Formula  Space group  Case  Functional  Mean atomic volume [Å³/atom]  experiment
rocksalt YS  -  (001) biaxial strain, ε = +1.6%  PET-OMAD-S (machine-learned potential)  21  unstrained YS (Fm-3m): volume = 20.65 Å³/atom (diffraction)
L12 ScAl3  Pm-3m  at 10 gigapascals  GGA-PBEsol  15  -
AlB2N2P  P3m1  -2% biaxial strain in the (0001) plane  GGA-PBEsol  9  -
tetragonal Al4PAs3  I-42m  -  r2SCAN+D3(BJ)  22  -
FeSi-type PtAl  -  -  GGA-PBEsol  14  -
tetragonal Pt2Si  -  (001) biaxial strain, ε = -1%  GGA-PBE  16  unstrained Pt2Si (I4/mmm): volume = 15.49 Å³/atom (diffraction)
δ-AuSn  P6_3/mmc  (11-20) biaxial strain, ε = +2%  r²SCAN  23  unstrained AuSn (P63/mmc): volume = 22.35 Å³/atom (diffraction)
cubic WV2  Fd-3m  -  PET-MAD-S 1.6 (machine-learned potential)  14  -